Calculated properties

At the HLE16 level, ordered In0.6Al0.4P0.8Sb0.2 (Imm2, no. 44) shows a CBM effective mass of 0.13 m0.
According to HSE06 hybrid DFT, AuRh (P-6m2, no. 187) (using the IrRh cell parameters) has a theoretical energy band gap of 0.0 eV.
According to PET-OMat-S (machine-learned potential), SrCu2GeSi (I4mm, no. 107) (remark: without LO-TO splitting) has a highest Γ-point phonon frequency of 285 cm⁻¹.
According to PBEsol+SOC, ZrTiAs (I4/mmm) (at 10 GPa) has a density of states N(E) averaged over approximately EF ± 0.2 eV of 0.525 states/eV per atom.
At the r2SCAN meta-GGA level, Mg3La (I4/mmm, no. 139) shows a basal-plane resistivity due to electron-phonon scattering at room temperature of 55.67 micro-ohm cm, a ρph(300 K) along c of 46.37 micro-ohm cm, a total EPC strength λ of 0.379 and an electronic mean free path at room temperature of 5.375 nm.
At the HSE06 hybrid DFT level, Na2TlInF6 (R3, no. 146) shows a theoretical energy band gap of 5.2 eV.
According to DFT (PBEsol), AgIr7 (P4/mmm, no. 123) has a density of states N(E) averaged over approximately EF ± 0.2 eV of 0.857 states/eV per atom.
According to HSE06 hybrid DFT, NbWGeC3 (P3m1, no. 156) has an average volume per atom of 13 Å³/atom.
At the DFT (PBEsol) level, Ca6SnSe2S6 (Fm-3m) (remark: doubtful) shows an average electronic part of the relative permittivity of 5.429 and a mean long-wavelength refractive index of 2.330.
According to DFT (PBEsol), Mg2Cd3ZnSe6 (C222, no. 21) has a ΔHf of -0.8 eV atom⁻¹.
According to r2SCAN+rVV10, 3R-TaSe2 (at p = 2 GPa) has a theoretical energy band gap of 0.0 eV. Experiment gives TaSe2 (R3m) at ambient pressure a band gap of 0 eV (a metal, no gap).
According to SCAN, GeSSe (P-3m1) (remark: doubtful: the gap is so narrow that the bands may be inverted) has a CBM effective mass of 0.31 m0.